zinc tin oxide (ZnSnO2) in Pm by PBEsol -> mean atomic volume 15.8 Å³ per atom
molybdenum carbide (Mo3C2) in P63/mmc, at a pressure of 8 GPa by PBE -> D(E) averaged from about 0.2 eV below to about 0.2 eV above E_F 0.566 states/eV per atom
iron antimonide (Fe3Sb) in Pm-3m by SevenNet-l3i5 (machine-learned potential) -> bulk modulus B 133 GPa
GeSiO4 in Cmmm, -1% uniaxial strain along [100] by LDA -> total energy per atom referenced to zero strain 1.533 meV atom⁻¹, longitudinal stress in uniaxial tension (+) or compression (−) -5.466 GPa
B2 CaTl by PBE+D3(BJ) -> mean atomic volume 28.2 Å³ per atom; vs experiment: volume = 28.47 Å³/atom (diffraction)
zirconium silicide (ZrSi) in Cmcm by MACE-MPA-0 (machine-learned potential) (remark: doubtful: it relaxed to a cell whose proportions differ from the given one's by over 8%) -> E_form -0.51 eV/atom; vs experiment: ZrSi (phase not stated): formation enthalpy = -160 kJ/mol, or -0.81 eV/atom
Cd3ZnPbSeTe4 in C222 by PBEsol -> calculated minimum direct energy gap 0.732 eV
eitelite Na2MgC2O6, at a pressure of 7.5 GPa by PBEsol -> average electron effective mass 1.24 m_0